Calculated properties

AlB2-type B2Zr by GAM -> computed bandgap energy 0.00 eV
rhombohedral MgO2Zn (R3m, No. 160), +1.2% isotropic strain within the (10-10) plane by LDA -> computed bandgap energy 1.58 eV; vs expt.: MgO2Zn (alloy, P63mc): band gap 4.5 eV (film)